With HSE06, we obtain for Al3PAs2 [P63mc] (on the lattice of Ga3PAs2) a theoretical minimum vertical band gap of 2.716 eV.
Calculations on Zr2TiSe3Te3 [P3m1] with r2SCAN+SOC yield an average DOS within approximately ±0.2 eV of the Fermi level of 0.275 states/eV per atom.
Calculations on Cs2K2ZnBiP [R3m] with SevenNet-0 (machine-learned potential) yield a transverse acoustic velocity v_T in polycrystalline form of 1.258 km/s and a Debye characteristic temperature from elastic data of 115.9 K.
Calculations on Ta6WPt [I4/mmm] with optB88-vdW (remark: doubtful: it includes the strain energy of another functional's geometry) yield an enthalpy of formation of -0.21 eV per atom.
With r2SCAN, we obtain for La2CCl [R-3m] an a of 3.867 Å, a cell length c of 21.94 Å, a density of 5.702 g/cm3 and an average nearest-neighbor distance ⟨d_NN⟩ of 2.775 Å. As measured, it has a = 3.878, c = 21.691 Å (diffraction).
Calculations on Co2VSi2 [I4/mmm] with r2SCAN yield an average DOS within approximately ±0.2 eV of the Fermi level of 0.581 states/eV per atom.
Calculations on CdHg4S5 [I-4] with PET-OMAD-S (machine-learned potential) yield an enthalpy of formation of -0.28 eV per atom.
Calculations on Ga2BN2P [Imm2] with PET-OMat-S (machine-learned potential) yield a Tr(κ_L)/3 at 300 K of 59.65 W/mK and an average lattice thermal conductivity of the isotopically pure crystal at 300 K of 63.42 W/mK.
Calculations on Ca2LaGaN [P4/mmm] with PBEsol yield an in-plane ρλ product of 16.82 10⁻¹⁶ Ω m², a ρλ product along [001] of 22.10 10⁻¹⁶ Ω m², a VRH Poisson's ratio of 0.236, an isotropic aggregate V_P of 5.066 km/s, a transverse acoustic velocity v_T in polycrystalline form of 2.977 km/s and a Debye characteristic temperature from elastic data of 345.2 K.
Calculations on NaFeTiS4 [Cm] (P = 2.5 GPa) with HSE06 yield a magnetization M of 0.14 μB/atom.
With r2SCAN, we obtain for RbCrF6 [R-3] ((0001) plane strained biaxially by -3.6%, remaining dimensions unchanged) (remark: without LO-TO splitting) a highest optical phonon frequency at Γ of 669 cm-1.
Calculations on AgTi4 [I4/mmm] with PBEsol yield an enthalpy of formation of -0.02 eV per atom.